{"formula": "Si5C", "sg": "C2/m", "case": "neutral Si vacancy (site 3 of 5), 24-atom cell", "xc": "PBE", "largest host-atom relaxation distance [angstrom]": 0.354}
{"formula": "hexagonal WVS2Se2", "sg": "P-6m2, #187", "case": "neutral W vacancy defect (Va(W)), calculated in a cell of 24 atoms", "xc": "PBE+D3(BJ)", "remark": "doubtful: the average over energy may be far from the value at the Fermi level itself, and can even change the other way", "DOS within ~0.4 eV of E_F [states/eV per atom]": 0.598}
{"formula": "CeSn3", "case": "(111) slab, approximately 8 Å thick, with Y on the outermost Ce sites", "xc": "LDA", "net magnetic moment μ [μB/atom]": 0.09}
{"formula": "rhombohedral Au5Sb", "sg": "R32, #155", "case": "Ge-for-Sb substitution (Ge(Sb)), 1 in every 4 substituted", "xc": "SCAN", "remark": "doubtful: it includes the strain energy of another functional's geometry", "energy of substitution [eV]": -0.05}
{"formula": "SnWO5", "sg": "Cm", "xc": "PBEsol", "mean separation ⟨d⟩ between tin and its 5 closest neighbors [angstrom]": 2.051}
{"formula": "rhombohedral GaInN2(10-10) surface", "sg": "R-3m, #166", "case": "slab thickness = 3.6 Å", "xc": "PBEsol", "computed band gap [eV]": 0.00, "lab value": "In0.5Ga0.5N (alloy, wurtzite, P63mc): band gap 1.75 eV (film, 295 K, optical absorption)"}
{"formula": "monoclinic Sc3AlN4(010) surface", "sg": "C2/m, #12", "case": "slab thickness = 7.7 Å", "xc": "HSE03", "ionisation energy [eV]": 3.84}
{"formula": "tetragonal InAl3P4", "sg": "I-42m, #121", "case": "neutral In-on-Al antisite defect (In(Al)) (site 1 of 2), 32-atom host supercell, chemical potentials taken from the elemental phases", "xc": "MACE-MPA-0 (machine-learned potential)", "defect formation energy [eV]": 0.90}
{"formula": "InAl3AsPSb2", "sg": "Pmm2", "xc": "PET-MAD-S 1.6 (machine-learned potential)", "enthalpy of formation [eV per atom]": -0.37}
{"formula": "trigonal Ba2SrZr3O9", "sg": "P-3m1, #164", "xc": "PBE", "mass density [g/cm³]": 5.761, "⟨d_NN⟩ [angstrom]": 2.279, "cell length a [angstrom]": 5.964, "unit-cell parameter c [angstrom]": 7.299, "mean separation ⟨d⟩ between barium and its 12 closest neighbors [angstrom]": 2.987, "mean separation ⟨d⟩ between strontium and its 12 closest neighbors [angstrom]": 2.969}
{"formula": "SnTe2", "sg": "I41/amd", "case": "neutral Sn vacancy, 24-atom cell, Sn-rich", "xc": "LDA", "remark": "doubtful: it includes the strain energy of another functional's geometry", "defect formation energy [eV]": 1.56}
{"formula": "rhombohedral GeSb2Se4", "sg": "R3m, #160", "case": "atomically thin sheet, 1-layer-thick film", "xc": "HSE03", "remark": "doubtful", "ionisation energy [eV]": 5.76}
{"formula": "tetragonal Mg4SiGe(101) surface", "sg": "P4/mmm, #123", "case": "slab thickness = 3.6 Å", "xc": "HSE03", "computed band gap [eV]": 1.07}
{"formula": "monoclinic NaGeI3", "sg": "P21/m, #11", "case": "atomically thin sheet, 1-layer-thick film", "xc": "optB86b-vdW", "conduction band minimum below the vacuum level [eV]": 3.30}
{"formula": "tetragonal Ta2Ga3(100) surface", "sg": "P4/m, #83", "case": "slab thickness = 22.1 Å", "xc": "r2SCAN", "computed band gap [eV]": 0.00}
{"formula": "orthorhombic Sc2ZrAs2Se2", "sg": "Pmmm, #47", "case": "P-for-Se substitution (P(Se)) (next to 2 Sc and 2 Zr), 1 in every 8 substituted", "xc": "LDA", "cell length a [angstrom]": 5.299, "lattice constant b [angstrom]": 5.281, "unit-cell parameter c [angstrom]": 5.321, "average nearest-neighbor distance at the 4-coordinate dopant site [angstrom]": 2.587, "ΔV/V (per-atom volumes) [%]": -0.383}